Computed values

Compound	Symmetry	Case	experiment	Functional	Remark	Computed energy band gap [eV]
tetragonal Mn₃Fe₃Sn₂	P4mm	-	-	DFT (PBEsol)	-	0.00
orthorhombic MnFeCo₂Ni₄	Pmm2	sheared by +1.5% between the [010] and [001] axes	-	DFT (PBEsol)	-	0.00
hexagonal K₅AgS₃	P6̄2m	-1.5% (0001) biaxial strain	-	HSE06@PBE	-	2.15
rock-salt LiCl	Fm3̄m	-	band gap 9.4 eV	DFT (PBE)	-	6.20
orthorhombic VCoSi	Pnma	-	-	PW91	-	0.00
monoclinic ordered AlSe₀.₆₂₅S₀.₃₇₅	Pm	+1.6% (001) biaxial strain	-	optB88-vdW	-	1.17
tetragonal ordered In₀.₂Ga₀.₈As	I4̄	-	In0.2Ga0.8As (alloy, F-43m): band gap 1.13 eV (film, 300 K, direct, epitaxial single crystal on (100) GaAs, n = 1e17 to 1e18 cm-3, electroreflectance)	GW (G0W0 from PBE)	-	0.99
trigonal ordered Mg₀.₅Zn₀.₅Se	P3m1	+2.4% (0001) biaxial strain	-	DFT (PBE)	-	1.31
orthorhombic Pb₂FeNbO₆	Pmm2	collinear AFM, moments changing sign from one (001) plane to the next	PbFe0.5Nb0.5O3 (perovskite, Cm): band gap 2.67 eV (ceramic)	B3LYP	doubtful: the step to a band edge, which was taken from another method's bands, may not hold here	2.21
orthorhombic Sc₂YAlAs₄	Pmmm	at a pressure of 5 GPa	-	DFT (PBEsol)	-	0.00
hexagonal Ga₂AlN₃	P6₃mc	-	Ga2AlN3 (alloy, P63mc): band gap 4.09 eV (film, photoluminescence peak)	HSE06 hybrid DFT	-	3.59
rhombohedral Y₂PbSnO₆	R3̄	in the La₂PbSnO₆ lattice	-	HSEsol	-	3.98
orthorhombic Pb₂SnTiS₆	Amm2	at a pressure of 4 GPa	-	HSE06 hybrid DFT	-	0.16
Pb2ZrTiO6	I4mm	-1.5% biaxial strain in the (001) plane	-	PBEsol0	-	4.00
hexagonal Sr₂Ag₂CTe	P6̄m2	-	-	DFT (PBEsol)	-	0.00
Au3PdCu4Sn4	Amm2	-2.25% uniaxial strain along [100]	-	DFT (PBE)	-	0.00
In2B3N5	Fmm2	at 0.5 GPa	-	r2SCAN+rVV10	-	2.23
Ba2ZrTiO6	P4/mmm	at 16 GPa	Ba2ZrTiO6 (alloy, Pm-3m) at ambient pressure: band gap 3.3 eV (diffuse reflectance)	DFT (PBE)	-	2.44
half-Heusler ErNiSb	F-43m	-0.75% biaxial strain in the (001) plane	-	r2SCAN meta-GGA	-	0.00
tetragonal ordered Hf₀.₂₅Zr₀.₇₅O₂	P4̄2m	-	-	PBE0@PBE	-	6.90
trigonal Cd₂Ga₂O₅	P3̄m1	-	-	PBE0@PBE	-	2.70
KCu2VSe4	Ama2	-3% biaxial strain in the (100) plane	-	DFT (PBEsol)	-	0.79
Al2SeS	-	sheet, -1.5% biaxial strain in its plane	-	HSE06 hybrid DFT	-	2.74
orthorhombic Ge₂N₂O	Cmc2₁	+3% equibiaxial strain in (001), other strain components zero	-	HSE03	-	3.22